Calculated properties

[PET-MAD-S 1.6 (machine-learned potential)] Sb2SO6 in C2/c, monoclinic: volume = 14 Å^3/atom
[PET-MAD-S 1.6 (machine-learned potential)] Sc5YN6 in P-3m1, trigonal: volume = 12 Å^3/atom
[r2SCAN+D3(BJ)] In3Se2S2 in C2/m, -1.5% biaxial strain in the (001) plane: volume = 23 Å^3/atom
[r2SCAN+D4] Mg2ZnSSe2 in Imm2: volume = 24 Å^3/atom
[r2SCAN] Cu2AuNi in R3m, rhombohedral: volume = 13 Å^3/atom
[r2SCAN] W3Ti5 in Cmmm, orthorhombic: volume = 16 Å^3/atom
[vdW-DF-cx] LaH2I in R-3m, rhombohedral: volume = 20 Å^3/atom
[PET-OMat-S (machine-learned potential)] Rh2VTa in P4/mmm, tetragonal: volume = 15 Å^3/atom
[r2SCAN+D3(BJ)-ATM] Bi2MgO4 in C2/m, monoclinic: volume = 15 Å^3/atom
[PET-OMAD-S (machine-learned potential)] Sn4HgSeTe4 in I4mm, tetragonal: volume = 29 Å^3/atom
[r2SCAN+SOC] wolfram in P6/mmm, hexagonal: volume = 16 Å^3/atom [experiment: W (Im-3m): volume 15.85 Å³/atom (298 K, diffraction)]
[SCAN+rVV10] VIr2Zn in P4/mmm: volume = 13 Å^3/atom
[AM05] Sn2GePb9 in P3m1, trigonal: volume = 39 Å^3/atom
[r2SCAN] hexagonal-diamond germanium: volume = 23 Å^3/atom [experiment: Ge (Fd-3m): volume 22.64 Å³/atom (298 K, diffraction)]
[r2SCAN] TiHf2N3 in I4/mmm, tetragonal: volume = 11 Å^3/atom
[SevenNet-0 (machine-learned potential)] AgPdTi4 in Cmmm, orthorhombic: volume = 17 Å^3/atom
[PET-MAD-S 1.6 (machine-learned potential)] scheelite-type BaMoO4 in I41/a: volume = 17 Å^3/atom [experiment: volume 16.67 Å³/atom (298 K, diffraction)]
[SevenNet-l3i5 (machine-learned potential)] Pd3K2Se4 in Fmmm, orthorhombic: volume = 28 Å^3/atom
[r2SCAN] Nb in Fddd: volume = 18 Å^3/atom [experiment: Nb (Im-3m): volume 18.07 Å³/atom (diffraction)]
[PBEsol] Ag4SrBa3Se6 in Cm, monoclinic, under biaxial strain of -1% in the (100) plane: volume = 26 Å^3/atom
[HSE06] InAg in Amm2, orthorhombic: volume = 22 Å^3/atom
[GFN1-xTB (tight binding)] dhcp copper: volume = 14 Å^3/atom [experiment: Cu (Fm-3m): volume 11.49 Å³/atom (180 K, diffraction)]
[HSE06+D3(BJ)] Sb2S2Se in R3m: volume = 24 Å^3/atom
[MACE-MPA-0 (machine-learned potential)] B2 NiMn in Pm-3m, +3% uniaxial strain along [111]: volume = 13 Å^3/atom [experiment: unstrained NiMn (Pm-3m): volume 13.23 Å³/atom (diffraction)]